With r²SCAN, we obtain for mercury(II) cyanamide (HgCN2) [R-3m, #166] an average volume per atom of 14.2 A^3/atom. As measured, HgCN2 (P21/c) has a volume of 15.25 Å³/atom (diffraction). With PET-OMAD-S (machine-learned potential), we obtain for ZrTaN2 [Pmma, #51] an average volume per atom of 11.0 A^3/atom. Calculations on GeRuSi [Pnma, #62] with PET-OMat-S (machine-learned potential) yield an average volume per atom of 15.0 A^3/atom. With HSE, we obtain for V2WMn2 [R-3m, #166] an average volume per atom of 12.5 A^3/atom. Calculations on W4Ru3Al [Pmmm, #47] with GGA-PBEsol yield an average volume per atom of 14.8 A^3/atom. Calculations on TiPd2Ag4 [C2/m, #12] with EAM (force field) (remark: doubtful: it relaxed to a cell whose proportions differ from the given one's by over 8%) yield an average volume per atom of 16.5 A^3/atom. With DFT-LDA, we obtain for ZrSe [P63/mmc, #194] an average volume per atom of 18.9 A^3/atom. Calculations on TaCu6Al5 [Cmmm, #65] (under biaxial strain of +0.8% in the (001) plane) with r²SCAN+SOC yield an average volume per atom of 13.4 A^3/atom. Calculations on Cu2HgSnTe4 [I-42m] (+2.4% uniaxial strain along [001]) with SOGGA yield an average volume per atom of 29.3 A^3/atom. Calculations on TiNb3S8 [P-3m1] (-1% biaxial strain in the (0001) plane) with r²SCAN+D3(BJ) yield an average volume per atom of 18.9 A^3/atom. With rev-vdW-DF2, we obtain for oxygen (O) [C2/m, #12] (at a pressure of 6 GPa) an average volume per atom of 9.6 A^3/atom. With WC, we obtain for Sc2Cu2GeSiSb2 [P-4m2, #115] an average volume per atom of 18.1 A^3/atom.